wurtzite AlSb by PET-OMat-S (machine-learned potential) => E_f -0.1 eV atom⁻¹ [experiment: AlSb (F-43m): formation enthalpy -50.4 kJ/mol, or -0.261 eV per atom]
C₅NZr₆ [P3̄1m] by MACE-MPA-0 (machine-learned potential) => E_f -0.9 eV atom⁻¹
As₂S₂Te [I4₁md] by PBEsol+D3 (remark: doubtful: it relaxed to a cell whose proportions differ from the given one's by over 8%) => E_f 0.0 eV atom⁻¹
Cu2ZnSnSSe3 [P1] by DFT (PBEsol) => E_f -0.4 eV atom⁻¹
SSe₃Sn₄ [Pm3̄m] by PET-OMat-S (machine-learned potential) => E_f -0.4 eV atom⁻¹
Mo₃Se₅Te, two-dimensional crystal by PET-OMAD-S (machine-learned potential) => E_f -0.6 eV atom⁻¹
cubic SrF2 [Fm-3m] by PET-MAD-S 1.6 (machine-learned potential) => E_f -4.3 eV atom⁻¹ [experiment: formation enthalpy -1215 kJ/mol (298 K)]
γ-InSe [R3m], two-dimensional crystal, 1 layer by r2SCAN+rVV10 (remark: doubtful: it includes the strain energy of another functional's geometry) => E_f -0.6 eV atom⁻¹
CuIr₂ [I4/mcm] by RPBE (remark: doubtful: it includes the strain energy of another functional's geometry) => E_f 0.5 eV atom⁻¹
Al₃GaO₁₂Zn₆ [Cm] by DFT (PBE) => E_f -1.9 eV atom⁻¹
C₂SiZr [Cm] by AM05 (remark: doubtful: it includes the strain energy of another functional's geometry) => E_f 0.0 eV atom⁻¹
As₃Mg₂Sn₂ [R3m] by PET-OMAD-S (machine-learned potential) => E_f -0.2 eV atom⁻¹